Calculated properties

Formula  Symmetry  Functional  Volume [A^3/atom]  measured
CoCu2O2S2Sr2  I4/mmm, No. 139  r²SCAN  16  volume = 15.68 Å³/atom (diffraction)
AlCo8F4O16P3  P1, No. 1  r2SCAN+U  11  -